DFT results

formula & symmetry & case & functional & remark & result & experiment \\
\hline
ordered Sc0.5In0.5N & R-3m, no. 166 & +1.5% uniaxial strain along [1-100] & DFT (PBE) & - & length of lattice vector a 3.319 Å; lattice parameter c 15.72 Å; ρ_calc 6.295 g cm⁻³; mean nearest-neighbour (NN) spacing 2.284 Å; shortest N–neighbor distance in the first coordination shell 2.265 Å; largest N–ligand distance in the first coordination shell 2.382 Å & - \\
ordered Hg0.5Zn0.5Te & R3m, no. 160 & +1% biaxial strain in the (0001) plane & DFT (PBEsol) & - & length of lattice vector a 4.492 Å; lattice parameter c 21.69 Å; ρ_calc 6.851 g cm⁻³; mean nearest-neighbour (NN) spacing 2.688 Å; shortest Hg–neighbor distance in the first coordination shell 2.794 Å; largest Hg–ligand distance in the first coordination shell 2.804 Å & - \\
Zr5CN4 & R-3m, no. 166 & - & DFT (PBEsol) & - & length of lattice vector a 3.239 Å; lattice parameter c 39.56 Å; ρ_calc 7.262 g cm⁻³; mean nearest-neighbour (NN) spacing 2.280 Å; shortest C–neighbor distance in the first coordination shell 2.289 Å; largest C–ligand distance in the first coordination shell 2.289 Å & - \\
Ga2AlN3 & P3m1, no. 156 & -1.5% uniaxial strain along [11-20] & DFT-LDA & - & length of lattice vector a 3.130 Å; lattice parameter c 7.677 Å; ρ_calc 5.369 g cm⁻³; mean nearest-neighbour (NN) spacing 1.899 Å; shortest Al–neighbor distance in the first coordination shell 1.876 Å; largest Al–ligand distance in the first coordination shell 1.900 Å & - \\
FeSi-type RuSi & P213 & - & r2SCAN meta-GGA & - & length of lattice vector a 4.708 Å; ρ_calc 8.219 g cm⁻³; mean nearest-neighbour (NN) spacing 2.380 Å; shortest distance between ruthenium and a neighbouring atom 2.380 Å & a = 4.701 Å (powder), density 8.3 g/cm³ (cubic, T^4) \\
Pb2ZrTiO6 & Pmm2 & -0.75% uniaxial strain along [100] & DFT (PBEsol) & - & length of lattice vector a 3.978 Å; b 7.938 Å; lattice parameter c 4.299 Å; ρ_calc 7.946 g cm⁻³; mean nearest-neighbour (NN) spacing 2.031 Å; shortest Zr–neighbor distance in the first coordination shell 1.960 Å & - \\
ordered GeS0.25Se0.75 & Pm, no. 6 & +2% uniaxial strain along [100] & r²SCAN+rVV10 & - & length of lattice vector a 4.610 Å; b 3.729 Å; lattice parameter c 10.84 Å; ρ_calc 4.984 g cm⁻³; mean nearest-neighbour (NN) spacing 2.502 Å; shortest Ge–neighbor distance in the first coordination shell 2.418 Å & - \\
In2GaAlO6 & R3, no. 146 & -4.5% biaxial strain in the (0001) plane & DFT (PBEsol) & - & length of lattice vector a 4.975 Å; lattice parameter c 14.13 Å; ρ_calc 6.947 g cm⁻³; mean nearest-neighbour (NN) spacing 1.918 Å; shortest Al–neighbor distance in the first coordination shell 1.853 Å; largest Al–ligand distance in the first coordination shell 1.956 Å & - \\
β-Fe2PO5 & I41/amd & - & DFT (PBEsol) & - & length of lattice vector a 5.335 Å; lattice parameter c 12.44 Å; ρ_calc 4.177 g cm⁻³; mean nearest-neighbour (NN) spacing 1.730 Å; shortest P–neighbor distance in the first coordination shell 1.539 Å; largest P–ligand distance in the first coordination shell 1.539 Å & a = 5.342, c = 12.485 Å (17 K, diffraction); Fe2PO5 (Pnma): density 4.18 g/cm³ (single crystal, direct density measurement) \\
YNbO4 & Cmmm & at 1.5 GPa & DFT (PBEsol) & - & length of lattice vector a 6.874 Å; b 7.062 Å; lattice parameter c 3.210 Å; ρ_calc 5.239 g cm⁻³; mean nearest-neighbour (NN) spacing 2.014 Å; shortest O–neighbor distance in the first coordination shell 1.934 Å & YNbO4 (β-fergusonite, C2/c) at ambient pressure: density 5.57 g/cm³ (calculated from cell) \\
Mg4MnCdTl & P-1, no. 2 & - & DFT (PBE) & - & length of lattice vector a 6.207 Å; b 7.284 Å; lattice parameter c 8.082 Å & - \\
Y2O2Se & I4/mmm, no. 139 & at 6 GPa & DFT (PBEsol) & - & length of lattice vector a 3.725 Å; lattice parameter c 11.65 Å; ρ_calc 5.933 g cm⁻³; mean nearest-neighbour (NN) spacing 2.378 Å; shortest Se–neighbor distance in the first coordination shell 3.183 Å; largest Se–ligand distance in the first coordination shell 4.039 Å & - \\
AuSbS2 & P4mm, no. 99 & -1.2% uniaxial strain along [110] & PBE+D3(BJ) & - & length of lattice vector a 4.871 Å; lattice parameter c 3.615 Å; ρ_calc 7.412 g cm⁻³; mean nearest-neighbour (NN) spacing 2.506 Å; shortest Sb–neighbor distance in the first coordination shell 2.691 Å; largest Sb–ligand distance in the first coordination shell 2.691 Å & - \\
antifluorite Li2Te & - & - & r2SCAN meta-GGA & - & length of lattice vector a 6.500 Å; ρ_calc 3.423 g cm⁻³; mean nearest-neighbour (NN) spacing 2.814 Å; shortest Li–neighbor distance in the first coordination shell 2.814 Å; largest Li–ligand distance in the first coordination shell 2.814 Å & a = 6.5 Å (fluorite, X-ray diffraction), density 3.39 g/cm³ (fluorite, X-ray) \\
NaAuF4 & I4/mcm & +2% biaxial strain in the (110) plane & DFT (PBE) & - & length of lattice vector a 5.837 Å; lattice parameter c 10.91 Å; ρ_calc 5.292 g cm⁻³; mean nearest-neighbour (NN) spacing 2.061 Å; shortest Na–neighbor distance in the first coordination shell 2.534 Å; largest Na–ligand distance in the first coordination shell 2.566 Å & unstrained NaAuF4 (I4/mcm): a = 5.64, c = 10.49 Å (powder diffraction); unstrained NaAuF4 (KBrF4 type, I4/mcm): density 5.88 g/cm³ (powder, X-ray density) \\
2H-CuScO2 & P63/mmc & -1% biaxial strain in the (0001) plane & DFT (PBEsol) & - & length of lattice vector a 3.167 Å; lattice parameter c 11.37 Å; ρ_calc 4.724 g cm⁻³; mean nearest-neighbour (NN) spacing 1.887 Å; shortest Sc–neighbor distance in the first coordination shell 2.096 Å; largest Sc–ligand distance in the first coordination shell 2.096 Å & unstrained CuScO2 (P63/mmc): a = 3.217, c = 11.405 Å (200 K, diffraction) \\
Ta2Mo2S5Se3 & Pm & - & PBE+D3(BJ) & - & length of lattice vector a 5.685 Å; b 3.281 Å; lattice parameter c 12.21 Å; ρ_calc 6.933 g cm⁻³; mean nearest-neighbour (NN) spacing 2.453 Å; angle β between the conventional lattice vectors a and c 90.30 ° & - \\
ordered Al0.75Ga0.25Te & I422, no. 97 & at 6 GPa & DFT (PBEsol) & - & length of lattice vector a 7.556 Å; lattice parameter c 6.408 Å; ρ_calc 6.002 g cm⁻³; mean nearest-neighbour (NN) spacing 2.754 Å; shortest Al–neighbor distance in the first coordination shell 2.614 Å; largest Al–ligand distance in the first coordination shell 3.204 Å & - \\
Na4SnO4 & P-1, no. 2 & - & DFT (PBEsol) & - & length of lattice vector a 5.874 Å; b 5.887 Å; lattice parameter c 8.847 Å; ρ_calc 3.386 g cm⁻³; mean nearest-neighbour (NN) spacing 2.129 Å; shortest Na–neighbor distance in the first coordination shell 2.299 Å & - \\
Nd2CrSbO6 & I4mm, no. 107 & - & PBE+U & - & length of lattice vector a 5.329 Å; lattice parameter c 10.60 Å & - \\
ZrCr2MoN4 & P3m1, no. 156 & P3m1 order with 12% unlike pairs & DFT (PBEsol) & not the ground state; doubtful: the run may have ended in a false, metastable or unconverged electronic or spin state & length of lattice vector a 2.812 Å; lattice parameter c 10.91 Å; ρ_calc 7.722 g cm⁻³; mean nearest-neighbour (NN) spacing 2.079 Å & - \\
GaInAsSb & R3m, no. 160 & - & DFT-LDA & - & length of lattice vector a 4.277 Å; lattice parameter c 20.93 Å; ρ_calc 5.726 g cm⁻³; mean nearest-neighbour (NN) spacing 2.525 Å; shortest In–neighbor distance in the first coordination shell 2.620 Å; largest In–ligand distance in the first coordination shell 2.797 Å & - \\
wurtzite ZnO & - & - & DFT (PBE) & - & length of lattice vector a 3.287 Å; lattice parameter c 5.305 Å; ρ_calc 5.444 g cm⁻³; mean nearest-neighbour (NN) spacing 2.003 Å; shortest Zn–neighbor distance in the first coordination shell 2.003 Å; largest Zn–ligand distance in the first coordination shell 2.011 Å & a = 3.25, c = 5.2 Å, density 5.606 g/cm³ (bulk) \\
Cd2CoGeO5 & P21 & - & PBE+U & - & length of lattice vector a 5.083 Å; b 6.884 Å; lattice parameter c 6.932 Å; angle β between the conventional lattice vectors a and c 91.10 ° & - \\